DFT results

We ran r2SCAN+D3(BJ) on NbWS3Te [P3m1] and found that its density of states within about 0.2 eV of the Fermi level is 0.494 states/eV per atom.
We ran MEAM (force field) on Ni2V3 [I4/mmm] ([001] axis strained uniaxially by -1%) and found that its volume is 12.6 Å³ per atom.
We ran r²SCAN on Al3InLa [I4mm] and found that its energy of formation is -0.36 eV per atom.
We ran MACE-MPA-0 (machine-learned potential) on Mn3CrHf2 [R-3m] ([1-100] axis strained uniaxially by -1.5%) and found that its energy relative to the unstrained cell is 1.780 meV/atom and its uniaxial stress, positive in tension is -2.555 GPa.
We ran GGA-PBEsol on LaMg3 [Pm-3m] and found that its volume is 27.2 Å³ per atom. As measured, LaMg3 (Fm-3m) has a volume of 26.16 Å³/atom (diffraction).
When GaInBa6O10 [I-42m] (+3% biaxial (001) strain at constant perpendicular cell length) is calculated with r²SCAN, the density of states within about 0.4 eV of the Fermi level is 1.141 states/eV per atom, the energy relative to the unstrained cell is 14.25 meV/atom and the mean in-plane stress, positive in tension is 3.907 GPa.
When GaIn2AsPSb [Cm] ([100], [010] shear strain component = +1.12%) is calculated with PET-MAD-S 1.6 (machine-learned potential), the energy relative to the unstrained cell is 0.213 meV/atom and the shear stress is 0.237 GPa.
We ran r²SCAN on PdSiTe [F-43m] (lattice fixed to that of PdGeTe) and found that its density of states within about 0.2 eV of the Fermi level is 0.185 states/eV per atom, its mean Fermi velocity is 4.733 10⁵ m/s, its Drude plasma energy (mean over directions) is 1.966 eV and its resistivity times mean free path, ρλ (mean over directions) is 70.26 10⁻¹⁶ Ω m².
We ran GGA-PBEsol on Nb6TaTi [Amm2] (lattice fixed to that of TiTaW6) and found that its electron-phonon coupling constant λ is 1.297 and its electrons' mean free path at 300 K is 2.145 nm.
When Ga4Ta2Sc [I4/mmm] is calculated with MACE-MPA-0 (machine-learned potential), the bulk modulus is 124 GPa.
We ran GGA-PBEsol on AuPO4 [C2/c] and found that its elastic Debye temperature is 233.3 K.
When CuAuScMg [F-43m] is calculated with revTPSS, the volume is 17.0 Å³ per atom.
We ran GGA-PBEsol on In2Al3GaAs4Sb2 [Cm] and found that its energy of formation is -0.20 eV per atom.
We ran MACE-MPA-0+D3(BJ) (machine-learned potential) on NaLiH6PtO6 [P3] and found that its bulk modulus is 44 GPa.
When W2SeS2Te [Cm] (+1% strain along [001], no Poisson relaxation) is calculated with r2SCAN+rVV10 (remark: without LO-TO splitting), the top optical phonon is 414 cm⁻¹.
We ran MS-PBEl on IrRuSrSi2 [I-4m2] and found that its density of states within about 0.2 eV of the Fermi level is 0.449 states/eV per atom.
We ran HSE06 on SmNi2P2 [Fmmm] (+3% biaxial strain in the (001) plane) and found that its density of states within about 0.4 eV of the Fermi level is 0.364 states/eV per atom and its largest spin moment on one atom is 5.176 μB.
We ran rMS-RPBEl on Al3InN2P2 [P3m1] and found that its volume is 16.4 Å³ per atom.
When Ba8P4SO [C2/m] is calculated with GGA-PBEsol (remark: doubtful: the cell and its end members may not have kept one structure), the energy of mixing from Ba4P2O and Ba4P2S in the Cmce structure is 3.846 meV/atom.
We ran r²SCAN on Ti2Pt2GeSi [R3m] (-0.75% uniaxial strain along [0001]) and found that its lattice constant a is 4.186 Å, its lattice constant c is 20.33 Å, its density is 9.471 g/cm³, its mean distance to the nearest neighbour is 2.530 Å, its shortest distance from Si to its first shell of neighbours is 2.509 Å and its longest distance from Si to its first shell of neighbours is 2.546 Å.
When Ca5B3O9F [Cm] (pressurized to 8 GPa) is calculated with GGA-PBEsol (remark: without LO-TO splitting), the top optical phonon is 1382 cm⁻¹.
We ran mBEEF on ordered Mg0.8Hg0.2O [I4/m] and found that its energy of formation is -2.32 eV per atom.
We ran r²SCAN on Mo2ZnMgN4 [P-3m1] and found that its calculated smallest direct gap is 1.977 eV.
When AlNb2Ru3 [P4/mmm] is calculated with HSEsol, the calculated band gap is 0.00 eV.
When YHfPt4Si2 [P-6m2] (on the lattice of YHfPt4Ga2) is calculated with r²SCAN, the resistivity from phonons at 300 K (in the basal plane) is 9.866 μΩ cm, the resistivity from phonons at 300 K (along c) is 150.3 μΩ cm, the electron-phonon coupling constant λ is 0.193 and the electrons' mean free path at 300 K is 19.87 nm.
When Al2Ga2BAs5 [R3m] is calculated with GGA-PBEsol, the bulk modulus is 77 GPa.
We ran revTPSS on Sn2Pd [Fm-3m] ([001] axis strained uniaxially by -1.5%) and found that its volume is 22.3 Å³ per atom. Measurements on unstrained Sn2Pd (I41/acd) find a volume of 21.37 Å³/atom (diffraction).
We ran GGA-PBEsol on Cu5Ti [Cmmm] (lattice fixed to that of TiPt5) and found that its density of states within about 0.2 eV of the Fermi level is 0.890 states/eV per atom.
We ran GGA-PBEsol on cristobalite-type aluminum phosphate [I-4] and found that its energy relative to the Cmcm structure is -43.78 meV/atom.
We ran r2SCAN+D3(BJ) on K4SeSO6 [P3m1] (-3% biaxial strain in the (0001) plane, other dimensions held) and found that its energy relative to the unstrained cell is 9.854 meV/atom and its mean in-plane stress, positive in tension is -3.162 GPa.
When ZnLiRbS2 [I-4m2] is calculated with r²SCAN, the volume is 21.6 Å³ per atom.
When Cs3RbAu2P2 [Pm] (-1.5% biaxial strain in the (001) plane) is calculated with r2SCAN+SOC, the calculated band gap is 0.81 eV.